{"compound": "SrCu2As2", "space_group": "#139", "system": "Zn_Cu defect, 1 out of 10", "method": "DFT (PBEsol)", "ΔE_sub [eV]": 0.06}
{"compound": "Zr2CN (010)", "space_group": "#12", "system": "4.9 Å slab", "method": "RPBE", "calculated E_gap [eV]": 0.00}
{"compound": "B2 CuPd", "space_group": "Pm-3m", "method": "DFT (PBEsol)", "volume per atom [Å³/atom]": 13.0, "experimental value": "volume = 13.34 Å³/atom (diffraction)"}
{"compound": "HfZr3NbC3N2", "space_group": "Imm2", "method": "DFT (PBEsol)", "density of states N(E) averaged over approximately E_F ± 0.4 eV [states/eV per atom]": 0.278, "enthalpy of mixing ΔH_mix from the Imm2 end members Hf4NbC3N2 and Zr4NbC3N2 [meV per atom]": 2.211}
{"compound": "ordered MoAs0.5P0.5", "space_group": "#31", "method": "DFT (PBE)", "length of lattice vector a [Å]": 3.310, "b-axis length [Å]": 5.899, "lattice parameter c [Å]": 6.364, "density [g/cm^3]": 7.959, "average nearest-neighbor distance ⟨d_NN⟩ [Å]": 2.488, "shortest interatomic contact [Å]": 2.451}
{"compound": "Ga3PAs2", "space_group": "#8", "system": "Ge_P defect, 1 out of 6", "method": "PET-OMat-S (machine-learned potential)", "ΔE_sub [eV]": 1.10}
{"compound": "ordered In0.5Ga1.5O3", "space_group": "#146", "method": "SevenNet-l3i5 (machine-learned potential)", "Hill-averaged shear modulus G_H [GPa]": 73.16, "Young's modulus (Voigt–Reuss–Hill average) [GPa]": 193.4, "stiffness matrix element C11 [GPa]": 316.9, "stiffness matrix element C12 [GPa]": 154.7, "stiffness matrix element C13 [GPa]": 106.9, "stiffness matrix element C33 [GPa]": 272.5}
{"compound": "W2C", "space_group": "P-31m", "system": "neutral C interstitial, 27-atom cell", "method": "r2SCAN meta-GGA", "density of states N(E) averaged over approximately E_F ± 0.4 eV [states/eV per atom]": 0.541}
{"compound": "MoReSe2S2", "system": "2D sheet", "method": "DFT (PBE)", "density of states N(E) averaged over approximately E_F ± 0.4 eV [states/eV per atom]": 0.423, "mixing energy relative to isostructural MoReS4 and MoReSe4 sheets [meV per atom]": -3.185}
{"compound": "ordered Cd0.2Hg0.8Se", "space_group": "#119", "method": "Stillinger-Weber (force field)", "volume per atom [Å³/atom]": 28.1}
{"compound": "Sn4PbS3Te2", "space_group": "R3m", "system": "(11-20) surface, 6.5 Å film", "method": "r2SCAN meta-GGA", "remark": "doubtful: it includes the strain energy of another functional's geometry", "E_surf [J/m2]": 0.33}
{"compound": "LiCaN (010)", "space_group": "#62", "system": "3.6 Å slab", "method": "HSE06@PBE", "calculated E_gap [eV]": 1.07}